First-principles data

RuPdP [F-43m, no. 216] | PET-OMAD-S (machine-learned potential) | formation energy from the elements -0.5 eV/atom
InAl2P2Bi [I-4m2, no. 119] | DFT (PBEsol) | me* 0.06 m₀
HfSi2O6 [Cm, no. 8] | DFT (PBEsol) (remark: without LO-TO splitting) | highest phonon wavenumber at q = 0 (without LO–TO splitting) 883 cm-1
NaO3 [P21, no. 4] | vdW-DF-C09 | D(E) averaged from about 0.2 eV below to about 0.2 eV above EF 1.132 states/eV per atom
NbCu [P63/mmc, no. 194] | DFT (PBEsol) | calculated band gap 0.0 eV
Ag2TaPO6 [P-1, no. 2] | r2SCAN meta-GGA | static relative permittivity 13
L10 MnPd [P4/mmm, no. 123], -1.5% [110] uniaxial strain | HSE06 hybrid DFT | calculated band gap 0.0 eV
ordered K0.5Rb1.5LiBi [Pm, no. 6] | DFT (PBEsol) | polycrystalline transverse sound velocity 1.333 km s⁻¹ | ΘD (elastic) 130.1 K
CoMn3Ni4 [P4/mmm, no. 123], +2.4% [110] uniaxial strain | MEAM (force field) (remark: not the ground state; without LO-TO splitting) | highest phonon wavenumber at q = 0 (without LO–TO splitting) 289 cm-1
PtIn4 [Pm-3m, no. 221], fixed CoIn4 cell | HSE06 hybrid DFT | D(E) averaged from about 0.2 eV below to about 0.2 eV above EF 0.373 states/eV per atom
ordered Cd0.875Hg0.125Te [P3m1, no. 156] | PET-MAD-S 1.6 (machine-learned potential) | formation energy from the elements -0.5 eV/atom
anticotunnite Mg2Ge | PET-OMAD-S (machine-learned potential) | ΘD (elastic) 310.6 K; vs experiment: Mg2Ge (Fm-3m): Debye temperature 363 K (300 K)
AgIn3P2Te2 [P-4m2, no. 115] | PET-MAD-S 1.6 (machine-learned potential) | lowest optical phonon frequency at Γ (imaginary shown as negative) 27.07 cm-1
Ga3NPSb [P3m1, no. 156], [0001], [11-20] shear strain component = +0.75% | PET-OMat-S (machine-learned potential) (remark: without LO-TO splitting) | highest phonon wavenumber at q = 0 (without LO–TO splitting) 518 cm-1
ordered Mg0.5Hg0.5O [P63/mmc, no. 194] | PET-OMAD-S (machine-learned potential) (remark: without LO-TO splitting) | highest phonon wavenumber at q = 0 (without LO–TO splitting) 748 cm-1
MgPtPdGa [Pmmm, no. 47] | mBEEF | formation energy from the elements -0.9 eV/atom
ordered In1.5Al0.5SbTe3 [C2/m, no. 12] | HSE06 hybrid DFT | calculated band gap 0.0 eV
Pt4Si3Ge [Pm], -1% uniaxial strain along [001] | WC | D(E) averaged from about 0.2 eV below to about 0.2 eV above EF 0.237 states/eV per atom
BaSr2As2 [P-3m1] | DFT (PBEsol) | lowest optical phonon frequency at Γ (imaginary shown as negative) 69.08 cm-1 | relative permittivity εr (electronic contribution, averaged over directions) 7.700 | orientation-averaged phonon thermal conductivity at room temperature 1.700 W/m·K | κph(300 K) perpendicular to the c axis 1.650 W/m·K | κL,c(300 K) 1.799 W/m·K | average lattice thermal conductivity of the isotopically pure crystal at room temperature 1.702 W/m·K
CaAgAs [I4/mmm, no. 139], fixed CaLiAs cell | DFT-LDA | D(E) averaged from about 0.2 eV below to about 0.2 eV above EF 0.467 states/eV per atom
NaK2OCl [P4/mbm, no. 127] | DFT (PBEsol) | bulk modulus B 25 GPa
BeCdSeTe [Pmm2], +1.5% biaxial strain in the (100) plane | HISS | calculated band gap 2.0 eV
M'-YTaO4 | DFT-LDA (remark: doubtful: it includes the strain energy of another functional's geometry) | formation energy from the elements -3.7 eV/atom; vs experiment: formation enthalpy -2067 kJ/mol (M' monoclinic, powder, 298 K, oxide melt solution calorimetry with literature oxide enthalpies)
r-BN [R3m, no. 160], -1% [11-20] uniaxial strain | rev-vdW-DF2 (remark: doubtful: two programs disagree under rev-vdW-DF2) | κL,c(300 K) 6.637 W/m·K; vs experiment: unstrained BN (P63/mmc): thermal conductivity 4.8 W/(m K) (along c, 295 K, time-domain thermoreflectance)